Calculated properties

compound  space group  case  lab value  theory  remark  atomic volume [Å³ per atom]
Ti2Zr2CN  Cmmm  -  -  DFT-HSE06  -  14
HfBa2Se4  I4/mmm  -  -  DFT-HSE06  -  31
AuLiGe2  P-6m2  -  -  DFT (LDA)  -  28
Ag3Pt2  R-3m  -  -  DFT-r2SCAN  -  16
Rb2MgCl2Br2  I4/mmm  -  -  DFT-HSE06  -  31
PbFeMn2  F-43m  -  -  DFT-HSE06  not the ground state  19
InZr4AgC2  P-6m2  -  -  DFT (LDA)  -  17
Sr2Co2GaGe  P4mm  -  -  optB86b-vdW  -  22
RbGaH4  F-43m  +0.5% biaxial strain in the (111) plane  -  DFT-r2SCAN  -  18
WHf  Fd-3m  -  -  HISS+SOC  -  18
TaPt  P4/nmm  -  -  MS-PBEl  -  16
Al2ZrSi  I-4m2  -  -  DFT-PBEsol  -  16
InAl2P2Sb  I-4m2  -  -  BEEF-vdW  -  26
Pd3W  I4/mmm  -  -  DFT-HSE06  -  15
SnHgAg2Te4  I-42m  -  -  PET-OMAD-S (machine-learned potential)  -  33
ZnHg3SeTe3  Pm  -  -  DFT (LDA)  -  30
TaYBa2O6  C2/m  -  -  DFT-HSE06  -  15
AlCu2  Fm-3m  -  -  HISS  -  15
Pt2BaAs2  I4/mmm  -  -  DFT (LDA)  -  21
ZnCo2In  P4/mmm  -  -  rMS-RPBEl  -  13
GaScInB2N5  Cm  -  -  DFT-PBEsol  -  10
TaMgSb  P4/nmm  -  -  MS-B86bl  -  21
Sn2BaGe2  I4/mmm  -  -  HISS+SOC  -  28
CsBeP  P-6m2  -  -  MS2  -  24
rock-salt GaAs  -  -  GaAs (F-43m): volume 22.59 Å³/atom (diffraction)  DFT (LDA)  -  18
VTa2  P4/nmm  -  -  DFT-r2SCAN  -  17
Ir3Rh  Pm-3m  -  -  DFT-r2SCAN  -  14
GaSc2AlN4  Cm  -  -  DFT-r2SCAN  -  10
Hf3ZrCN3  Pmmm  -  -  MACE-MPA-0 (machine-learned potential)  -  12
In3Al4P4Bi3  R3m  -  -  DFT-PBEsol  -  26
Sr2N2Cl  C2/c  -2% biaxial strain in the (001) plane  -  DFT-r2SCAN  -  19
antiperovskite AlSc3N  -  -  -  MS1  -  17